First-principles data

Within DFT (r2SCAN), CoSc9Ga2Ta3Nb9O48 [P1] is found to have a shear modulus G of 73 GPa and a modulus of elasticity of 195 GPa.

neodymium sesquiselenide (Nd2Se3) [Pnma] was studied in HSE06+D3, where its formation energy equals -2.3 eV atom⁻¹. Experiment gives Nd2Se3 (I-43d) a formation enthalpy of -941.4 kJ/mol.

ScZr2VN4 [I4/mmm] (compare: mixture) was studied in PBEsol against the same mixture relaxed again, where its PBEsol energy relative to the mixture of competing phases equals 119 meV atom⁻¹.

TbYPt6 [Fm-3m] was studied in r²SCAN+rVV10, where its atomic volume equals 17 Å³/atom.

Within DFT (r2SCAN), CuMg4Zn12Be2AlTe20 [P1] is found to have a theoretical band-gap energy of 1.8 eV.

Ba3HfO4(O2) [P2/m] was studied in DFT (r2SCAN), where its net magnetization equals 0.0 μ_B/atom.

Within an estimate of Ce³⁺'s light (PBEsol ΔSCF and a learned potential's force constants, scaled to measurement), Sr3Al2Hf2SiO12 [I4_1/acd] (site: Sr2) is found to have an estimated Ce³⁺ 5d→4f emission energy of 2.60 eV.

Within DFT (PBEsol), a (10-10) slab of La3Mg3Ni2Ga [P-62m] (spin-paired calculation) is found to have a surface formation energy of 1.0 J/m2.

Within DFT (r2SCAN), Cr3Ir2Au2 [P4/mmm] is found to have a maximum local magnetic moment of 3.08 μB, a μ_0M_s of 0.00 T, an absolute value of the spin polarization at E_F of 0.00 % and an energy by which FM order is favored over the best competing order of -245 meV per magnetic atom.

Within RPBE, Ti5Ge4 [Pnma] (remark: −1.03 eV on another face) is found to have a H adsorption energy (RPBE) of -0.77 eV.

Within hybrid DFT (HSE06), Os2TiGe [Fm-3m] is found to have a theoretical band-gap energy of 0.6 eV.

YBiAl2O6 [Pmc21] was studied in DFT (r2SCAN), where its bulk elastic modulus equals 200 GPa.

CsSc2As2 [I4/mmm] was studied in r²SCAN+rVV10 (remark: the magnetic order is undecided), where its maximum local magnetic moment equals 0.28 μB, its μ_0M_s equals 0.00 T, its absolute value of the spin polarization at E_F equals 0.00 % and its energy by which FM order is favored over the best competing order equals -3 meV per magnetic atom.

Ga16AlSn7O39F [Pm] was studied in r²SCANh, where its net magnetization equals 0.0 μ_B/atom.

Within DFT (PBEsol), LuAl26B54 [R-3m] is found to have a net magnetization of 0.0 μ_B/atom.

NbV2O6 [P42/mnm] was studied in DFT (r2SCAN), where its bulk elastic modulus equals 239 GPa.

Within r²SCAN+rVV10, Cs3Sc3Te2Se4 [P-3m1] is found to have a net magnetization of 0.0 μ_B/atom.

Within r²SCAN+rVV10, Rb2GdScO4 [Pbcn] is found to have a formation energy of -2.9 eV atom⁻¹.

MoGa6Al7Sb6As7Se [P1] was studied in hybrid DFT (HSE06), where its theoretical band-gap energy equals 0.5 eV.

Ru2TiSi [Fm-3m] was studied in r²SCANh, where its theoretical smallest valence-to-conduction band separation at the same k-point equals 1.20 eV, its density equals 8.81 g cm⁻³ and its decomposition energy ΔE_d (compound minus competing phases) equals -156 meV atom⁻¹.

K2VSeO5F [P21/c] was studied in hybrid DFT (HSE06), where its theoretical smallest valence-to-conduction band separation at the same k-point equals 4.73 eV and its theoretical band gap with SOC equals 4.67 eV.

B1 cadmium(II) sulfide was studied in r²SCAN+rVV10, where its net magnetization equals 0.0 μ_B/atom.

K6Li4Ba5Mg5H30 [P1] was studied in DFT (r2SCAN), where its shear modulus G equals 26 GPa and its modulus of elasticity equals 62 GPa.

alpha-aluminum trifluoride was studied in DFT (r2SCAN), where its density equals 3.25 g cm⁻³, its decomposition energy ΔE_d (compound minus competing phases) equals -3852 meV atom⁻¹ and its cohesive energy E_c equals 5.42 eV atom⁻¹. Experiment gives AlF3 (R-3c) a density of 3.1 g/cm³ (trigonal) and a cohesive energy of 2067.5 kJ/mol (298.15 K, enthalpy of atomisation at 298 K).